1. 2H-WSSe, 2D form, number of layers: 3: DFT (PBE) theoretical direct gap Eg,dir 0.482 eV; vs measured: WSSe (alloy, P63/mmc): optical gap 1.77 eV (1 layer, micro-photoluminescence peak)
2. NaCl-type BaTe, (110) facet, d_slab = 19.7 Å: DFT (PBE) (remark: doubtful: it includes the strain energy of another functional's geometry) E_surf 0.5 J m-2